First-principles data

- FeCoGeSi (P21), +1% biaxial strain in the (001) plane: PBE net moment 0.26 μB per atom
- CuAl₃ (Pm3̄m): WC (remark: doubtful) mean Fermi velocity 12.79 10⁵ m/s
- ZrSnTe₄, two-dimensional structure, ε_biax = +2% in plane: r2SCAN (remark: doubtful) density of states within about 0.2 eV of the Fermi level 0.296 states/eV per atom
- Ba₂PbSnO₆ (P4/mmm), ε_[110] = -0.5%, uniaxial: PBEsol calculated band gap 0.00 eV
- MnIr₃ (Cmcm), ε_biax = +2% in the (001) plane: SCAN calculated band gap 0.00 eV
- ZrO2 (Pca21): PBEsol volume 11.2 Å³ per atom [expt.: volume 11.28 Å³/atom (diffraction)]
- In₂CO (R3̄m): PBE (remark: doubtful) density of states within about 0.4 eV of the Fermi level 0.174 states/eV per atom
- BN (boron nitride) (P6̄m2), P = 0.5 GPa: rev-vdW-DF2 lattice constant a 2.509 Å, lattice constant c 6.396 Å, density 2.363 g/cm³, mean distance to the nearest neighbour 1.449 Å, shortest distance from B to its first shell of neighbours 1.449 Å, longest distance from B to its first shell of neighbours 1.449 Å [expt.: BN (phase not stated) at ambient pressure: density 2.27 g/cm³ (theoretical full density, non-cubic form); BN (α-BN, graphite type, P-6m2) at ambient pressure: a = 2.504, c = 6.674 Å]
- Si₂CGe (P3m1), ε_biax = -1% in the (0001) plane: PET-OMat-S (machine-learned potential) energy relative to the unstrained cell 1.193 meV/atom, mean in-plane stress, positive in tension -0.937 GPa
- AuBiCl₄ (Cmmm): r²SCAN+D3(BJ) mean electron mass 0.45 electron masses
- SrBaRhO₄ (I4mm), ε_biax = -1.2% in the (001) plane: PBEsol calculated band gap 0.00 eV
- 3C-silicon carbide, ε_biax = +1% in the (001) plane: GFN1-xTB (tight binding) mean electron mass 0.44 electron masses [expt.: unstrained SiC (3C, F-43m): electron mass 0.32 m_e (conductivity)]
- ordered GeSe₀.₅Te₀.₅, two-dimensional structure: LDA+SOC (remark: doubtful) mean electron mass 0.54 electron masses
- MoSO₆ (Pmn2₁), P = 1.5 GPa: rev-vdW-DF2 (remark: doubtful) lattice constant c 4.124 Å
- Pb₂TiNbO₆ (P4/mmm), P = 10 GPa: WC calculated band gap 0.00 eV
- TaTiN₂ (P6̄), ε_biax = +1.5% in the (0001) plane: r2SCAN density of states within about 0.4 eV of the Fermi level 0.356 states/eV per atom
- LiCdC₁₂ (P6/mmm): PBE (remark: doubtful) volume 13.9 Å³ per atom
- Cd₃CoSe₂S₂ (Amm2), FM: mBJ net moment 0.38 μB per atom
- NaAlAsI (Fmmm): SCAN calculated smallest direct gap 1.817 eV
- NaPb5 (P-421m): r2SCAN density of states within about 0.4 eV of the Fermi level 0.364 states/eV per atom
- AgCuI₂ (P3m1): LDA shear modulus (Hill average) 7.87 GPa, Young's modulus (Hill average) 22.34 GPa, elastic constant C11 55.46 GPa, elastic constant C12 38.84 GPa, elastic constant C13 39.16 GPa
- MnCo₃ (P4/mmm), ε_biax = -1% in the (001) plane: revPBE calculated band gap 0.00 eV
- ZnTaSb₂ (R3m): PBE density 6.704 g/cm³, mean distance to the nearest neighbour 2.673 Å, lattice constant a 4.362 Å, lattice constant c 22.09 Å, mean distance from the Ta site to its 4 nearest neighbours 2.723 Å
- InScAl₂O₆ (Cm): HSEsol calculated band gap 4.27 eV